Calculated properties

compound, space group, case, method, theoretical band gap Eg [eV], measured
ordered Mo0.5W0.5IrO4, P-1, -, PBEsol, 0.00, -
GaAl2P3, P3m1, "(11-20) surface, 5.8 Å film", PBE, 0.44, -
mercury(II) telluride (1 1 0) surface, F-43m, slab thickness = 9.2 Å, HSEsol, 1.21, "bulk HgTe (F-43m): band gap = 0 eV (a semimetal, at an unstated temperature)"
MgSn3Ge2Si2N8, P1, -, PBE, 1.14, -
HfMoP2 (0 1 0) surface, Imm2, slab thickness = 5.1 Å, PBEsol, 0.00, -
barium hydride chloride (1 0 0) surface, P4/nmm, slab thickness = 6.6 Å, PBE, 3.23, -
1T-HfS2, P-3m1, "sheet, 1 layer", HSE06, 2.03, bulk HfS2 (P-3m1): band gap = 1.9 eV
ordered Hf0.5Ti0.5O2 (0 1 0) surface, P2_12_12, slab thickness = 5.1 Å, RPBE, 2.96, "Hf0.5Ti0.5O2 (orthorhombic, Pbcn): optical gap = 3.42 eV (nanostructure, nanocrystalline sputtered film, allowed indirect transition, optical transmission)"
Co3NiH4, Pm-3m, -, PBEsol, 0.00, -
dicesium trisulfide, Cmc2_1, -, PBEsol, 1.31, -
ordered Ge0.5Si0.5O2, C222_1, -, PBE, 4.12, -
Pt3Se4Te2, P3m1, "sheet, 1 monolayer", PBE+rVV10L, 0.00, -
ScYN2 (1 1 0) surface, P4/mmm, slab thickness = 14.1 Å, PBE, 0.00, -
lithium metagermanate (1 0 0) surface, Cmc2_1, slab thickness = 4.8 Å, HSE06@PBE, 5.47, bulk Li2GeO3 (Cmc21): optical gap = 6.0 eV
rock-salt lead monoselenide, Fm-3m, -, HSE06, 0.97, "band gap = 0.27 eV (powder, diffuse reflectance)"
Sc4In2O9, Cm, -, PBEsol, 2.78, -
aluminium nitride (10-10) surface, -, slab thickness = 16.1 Å, HSE06@PBE, 4.06, "bulk AlN (wurtzite, P63mc): band gap = 6.0 eV (300 K)"
ordered KBr0.75Cl0.25, Im-3m, -, revPBE, 4.62, -
SnGeSeTe, Pm, -, HSE06@PBE, 0.62, -
Lu3ScS4, Pm-3m, -, PBEsol, 0.00, -
boron monophosphide, P-6m2, "sheet, 1 monolayer", LDA (VWN), 0.84, "bulk BP (adamantine, F-43m): band gap = 2.0 eV (300 K)"
ordered Sr0.5Ca0.5TiO3, I-42m, -, HSE06, 3.60, -
D022 NbPd3, I4/mmm, -, PBE, 0.00, -
orthorhombic indium(II) sulfide (0 0 1) surface, Pnnm, slab thickness = 7.9 Å, PBEsol, 1.25, "bulk InS (orthorhombic, Pnnm): band gap = 1.9 eV"